Simulation summary

Al2 N4 Sc1 Y1 (space group Pmm2), -3% uniaxial deformation along [100] | LDA | V/N 10.2 Å3/atom
Co1 Gd2 Mn1 Pb2 (space group P-4m2) | MACE-MPA-0 (machine-learned potential) | V/N 24.2 Å3/atom
Ga7N2P5 (space group R3m), +1.5% biaxial strain in the (0001) plane | GFN1-xTB (tight binding) | V/N 20.4 Å3/atom
Al2 Ba1 O6 Zr1 (space group P4/mmm) | GGA-PBE | V/N 10.8 Å3/atom
beta-NaFeO2-type lithium selenoindate | PET-OMAD-S (machine-learned potential) | V/N 25.9 Å3/atom
Bi1 O6 Sn2 Ta1 (space group Pmm2) | rVV10 | V/N 17.0 Å3/atom
4H-SiC (space group P63mc), +2% biaxial strain in the (11-20) plane | GGA-PBE | V/N 10.9 Å3/atom; vs experiment: unstrained SiC (R3m): volume 10.36 Å³/atom (diffraction)
α-SnO (space group P4/nmm), +0.5% biaxial strain in the (001) plane | PBE+D3(BJ) | V/N 17.6 Å3/atom; vs experiment: unstrained SnO (P4/nmm): volume 18.13 Å³/atom (296 K, diffraction)